Compound	Space group	Case	Functional	Result	experiment
KCoS2	C2/c, no. 15	-	r2SCAN	net magnetic moment μ 0.25 μ_B/atom	-
Bi2CdS4	Pnma, no. 62	-	r2SCAN+rVV10	crystal density 6.49 g cm⁻³; energy above the convex hull of competing phases 23 meV per atom; cohesive energy Ec 3.20 eV/atom	-
BaCrI4	I41md	-	PBE	largest local moment 3.64 Bohr magnetons; net magnetization 0.17 T; energy by which FM order is favored over the best competing order 12 meV per magnetic atom	-
TaVB2	Amm2, no. 38	without spin polarization	r2SCAN	crystal density 10.35 g cm⁻³; cohesive energy Ec 7.12 eV/atom; N(EF) 0.25 per eV per atom	-
TaFe3Sb2	P-4m2, no. 115	-	r2SCAN	calculated E_gap 0.00 eV	-
sodium cobalt oxide	Pna21, no. 33	-	r2SCAN+U	largest local moment 2.75 Bohr magnetons; net magnetization 0.00 T; energy by which FM order is favored over the best competing order -187 meV per magnetic atom	-
Cu2Cr5Se8	Pm, no. 6	-	r2SCAN+rVV10	largest local moment 3.33 Bohr magnetons; net magnetization 0.65 T; absolute value of the spin polarization at EF 100 %; energy by which FM order is favored over the best competing order 5.5 meV per magnetic atom	-
uranyl oxide	P4/mbm, no. 127	without spin polarization	r2SCAN	crystal density 6.53 g cm⁻³; cohesive energy Ec 6.73 eV/atom	UO3 (monoclinic): density = 8.25 g/cm³
LuMgCd	P63/mmc, no. 194	-	r2SCAN	volume 23.6 Å^3/atom	-
GeSi2H	P-3m1, no. 164	-	r2SCAN+rVV10	net magnetic moment μ 0.00 μ_B/atom	-
MnO(OH)	P1	-	r2SCAN+U	crystal density 4.25 g cm⁻³	MnO(OH) (manganite, P21/c): density = 4.3 g/cm³ (specific gravity)
ZrCo2NiB2	Cmmm, no. 65	-	r2SCAN	crystal density 7.83 g cm⁻³; energy above the convex hull of competing phases 72 meV per atom; cohesive energy Ec 5.85 eV/atom; N(EF) 0.47 per eV per atom	-
B2 common salt	-	-	r2SCAN	net magnetic moment μ 0.00 μ_B/atom	-
Fe3Mo(SO4)6	R3, no. 146	-	HSE06	bandgap calculated with the HSE06 hybrid functional 1.09 eV	-
In2HfCl6	Fm-3m, no. 225	-	r2SCAN with spin-orbit coupling	r2SCAN VBM valley splitting 0.000 meV	-
LiFeCoGe	F-43m, no. 216	-	r2SCAN	net magnetic moment μ 1.00 μ_B/atom	-
TlFeO2	I-42d, no. 122	-	r2SCAN	largest local moment 3.49 Bohr magnetons; net magnetization 0.00 T; energy by which FM order is favored over the best competing order -464 meV per magnetic atom	-
Ca2LaMn2O7	I4mm	-	r2SCAN+U	formation energy -2.84 eV/atom	-
Co2P3O10	P21/m, no. 11	-	r2SCANh	volume 11.2 Å^3/atom	-
lutetium tritelluride	Cmcm, no. 63	-	rev-vdW-DF2	volume 29.2 Å^3/atom	-
YTl	P4/mmm, no. 123	-	r2SCAN	volume 26.9 Å^3/atom	YTl (Pm-3m): volume = 26.39 Å³/atom (diffraction)
Ti3SnV2S4	P-6m2, no. 187	-	PBE	largest local moment 0.81 Bohr magnetons; net magnetization 0.00 T; absolute value of the spin polarization at EF 0.0 %; energy by which FM order is favored over the best competing order -15 meV per magnetic atom	-
Co3(P2O7)2	P21/c, no. 14	element: Li	r2SCAN+U	average Li intercalation voltage 5.02 V; Li insertion capacity 25 mAh/g	-
Ba2Ca3Si7	P-62m, no. 189	-	r2SCAN	modulus of rigidity (G) 37 GPa; modulus of elasticity in tension 92 GPa	-